First-principles data

Al2B2N2AsP (space group P-6m2) by MACE-MPA-0+D3(BJ) (machine-learned potential) (remark: doubtful: it relaxed to a cell whose proportions differ from the given one's by over 8%; without LO-TO splitting) -> highest Γ-point phonon frequency 838 cm-1
orthorhombic intermetallic Nb₂CuAl (space group No. 47), -0.5% biaxial strain in the (001) plane by LAK (remark: doubtful) -> average band velocity magnitude at E_F 3.891 10⁵ m/s
orthorhombic lithium nickel vanadate (LiNiVO₄) (space group No. 63), +3.6% shear strain between [010] and [100] by PBE+U -> magnetization M 0.3 μB per atom
tetragonal intermetallic Pt₂CuAl (space group No. 123), +1.2% uniaxial strain along [001] by EAM (force field) (remark: doubtful: it relaxed to a cell whose proportions differ from the given one's by over 8%) -> E(ε) − E(0) 0.744 meV/atom, longitudinal stress in uniaxial tension (+) or compression (−) 1.444 GPa
Sn5S4Se (space group Immm) by DFT-LDA -> ΔE_f -0.5 eV atom⁻¹
hexagonal Ta₄Ru₂C₃N₃ (space group No. 189), +3% biaxial strain in the (10-10) plane, other dimensions held by PET-OMAD-S (machine-learned potential) -> E(ε) − E(0) 40.58 meV/atom, mean in-plane stress σ_∥ (positive = tensile) 19.06 GPa
PdNi2 (space group I4/mmm) by PET-OMat-S (machine-learned potential) -> isotropic shear modulus μ (Hill approximation) 72.43 GPa, Young's modulus E in the Hill approximation 192.5 GPa, second-order elastic constant C11 289.0 GPa, second-order elastic constant C12 116.4 GPa, second-order elastic constant C13 162.6 GPa, second-order elastic constant C33 223.5 GPa
trigonal MgZn₅O₆ (magnesium zinc oxide) (space group No. 156), -3% uniaxial strain along [1-100] by DFT (PBEsol) -> V/N 12 Å^3/atom
hexagonal AlBN₂ (space group No. 187), at 4 GPa by r2SCAN meta-GGA -> directionally averaged hole effective mass (harmonic mean) 1.805 m₀
spinel Mg₂VO₄, spins alternating (001) planes by LAK -> largest local magnetic moment (spin contribution) 0.993 Bohr magnetons
orthorhombic In₃P₂N (space group No. 36) by DFT (PBEsol) -> computed direct band gap 0.273 eV
B1 tantalum(IV) carbide by DFT (PBEsol) -> θ_D^el 584.5 K [measured: Debye temperature 459 K (NaCl type, 298 K, diffraction, X-ray Debye-Waller factors)]
h-scandium(III) nitride (space group No. 194) by DFT-LDA -> V/N 13 Å^3/atom [measured: ScN (Fm-3m): volume 11.46 Å³/atom (diffraction)]
tetragonal ordered Hg₀.₅Zn₀.₅Te (space group No. 115) by PET-OMat-S (machine-learned potential) -> ΔE_f -0.3 eV atom⁻¹
Hf2TiS6 (space group P-3m1), -0.8% biaxial strain in the (0001) plane by optB88-vdW -> electron effective mass m* 0.73 m₀
tetragonal barium ferroniobate (Ba₂FeNbO₆) (space group No. 123), +2.4% biaxial strain in the (001) plane, other dimensions held by DFT (PBEsol) -> density of states within about 0.2 eV of the Fermi energy 0.256 states/eV per atom, degree of spin polarisation around E_F -44.27 %, largest local magnetic moment (spin contribution) 3.553 Bohr magnetons, E(ε) − E(0) 16.38 meV/atom, mean in-plane stress σ_∥ (positive = tensile) 8.145 GPa
monoclinic ordered Sc₀.₆In₀.₂Ga₀.₂N (space group No. 8) by PET-OMat-S (machine-learned potential) -> B_0 183 GPa
trigonal VZr₂N₃ (vanadium zirconium nitride) (space group No. 164) by DFT (PBE) (remark: doubtful) -> ΔE_f -1.4 eV atom⁻¹
moly disulfide (MoS₂), sheet, -0.8% biaxial strain in its plane by revPBE -> IP 5.8 eV
trigonal ScGa₃Al₂N₆ (scandium gallium aluminum nitride) (space group No. 156), at 8 GPa by DFT (PBE) -> volumetric change -4.205 %
orthorhombic intermetallic TiTaNb₂Co₄ (space group No. 38), +1.6% uniaxial strain along [001] by PET-MAD-S 1.6 (machine-learned potential) -> E(ε) − E(0) 1.884 meV/atom, longitudinal stress in uniaxial tension (+) or compression (−) 2.675 GPa
rhombohedral ordered AlP₀.₆As₀.₄ (space group No. 160) by DFT (PBE) (remark: without LO-TO splitting) -> highest Γ-point phonon frequency 446 cm-1
hexagonal chromium disilicide (CrSi₂) (space group No. 181), +2.4% uniaxial strain along [0001], other dimensions held by PET-OMat-S+D3(BJ) (machine-learned potential) (remark: without LO-TO splitting) -> highest Γ-point phonon frequency 464 cm-1 [measured: CrSi2 (P6222): highest zone-centre phonon 456 cm⁻¹ (the highest Raman-active mode, at 295 K, by Raman spectroscopy, on a single crystal)]
Ge4Se3S (space group Cmc21) by rev-vdW-DF2 -> V/N 23 Å^3/atom